Simulation summary

Experiment gives MnRbAs (P4/nmm) an ordered moment of 4.05 μB (for Mn, at 10.6 K, by neutron diffraction). r2SCAN+rVV10 predicts that MnRbAs [P4/nmm] has a largest atomic moment of 4.09 μB, a magnetisation of 0.00 T and a lead of parallel spins over the best other order of -354 meV per magnetic atom.